DFT results

HSE06@PBE run on TaNbO₅ (Pmn2₁) finished: calculated smallest direct gap = 4.671 eV
r2SCAN+D3(BJ) run on B₆N₅P (P6̄m2), at 8 GPa (remark: doubtful: the gap is so narrow that the bands may be crossed or inverted) finished: calculated smallest direct gap = 0.043 eV
HSE06@PBE run on ordered In₀.₂₅Ga₀.₇₅N (Amm2), -0.5% biaxial strain in the (010) plane finished: calculated smallest direct gap = 1.759 eV [experiment: In0.25Ga0.75N (alloy, P63mc): band gap = 2.55 eV (film, 105 nm, 295 K, optical transmission)]
SevenNet-l3i5 (machine-learned potential) run on Au₂GaAlO₄ (P3̄m1) finished: shear modulus (Hill average) = 57.61 GPa, Young's modulus (Hill average) = 155.1 GPa, elastic constant C11 = 243.3 GPa, elastic constant C12 = 111.0 GPa, elastic constant C13 = 112.5 GPa, elastic constant C33 = 384.5 GPa
WC run on PtCuAl₄ (P4/mmm) finished: density of states within about 0.2 eV of the Fermi level = 0.368 states/eV per atom
PBE run on ordered Zr₀.₅Ti₀.₅O₂ (I4̄m2), +1.6% biaxial strain in the (001) plane, other dimensions held finished: calculated band gap = 2.10 eV [experiment: unstrained Zr0.5Ti0.5O2 (alloy, Pbcn): band gap = 3.65 eV (diffuse reflectance at room temperature)]
PBE run on Sr₂PH (P3m1) finished: calculated smallest direct gap = 1.667 eV
rev-vdW-DF2 run on brucite MgH2O2 (P-3m1), +6.75% shear strain between [0001] and [1-100] (remark: doubtful; without LO-TO splitting) finished: top optical phonon = 3620 cm⁻¹ [experiment: unstrained MgH2O2 (brucite, P-3m1): highest zone-centre phonon = 3697 cm⁻¹ (powder, FTIR)]
LDA run on HfZrSnS₆ (P3m1), -1% biaxial strain in the (0001) plane finished: mean electron mass = 0.46 electron masses
PET-MAD-S 1.6 (machine-learned potential) run on LaY4N5 (R-3m) finished: lowest optical phonon at the zone centre (negative if imaginary) = 71.90 cm⁻¹
PET-OMat-S (machine-learned potential) run on WSnS₄ (Imma) finished: bulk modulus = 32 GPa
r2SCAN run on Ga₃B₂NP₄ (R3m), +4.5% shear strain between [0001] and [11-20] finished: energy relative to the unstrained cell = 6.697 meV/atom, shear stress = 3.166 GPa